Simulation summary

As measured, unstrained ZnTe (P63mc) has a volume of 27.59 Å³/atom (diffraction). At the CHGNet 0.3.0 (machine-learned potential) level, hexagonal ZnTe in P63mc (-1.6% biaxial strain in the (10-10) plane) shows a mean atomic volume of 29.4 Å^3/atom.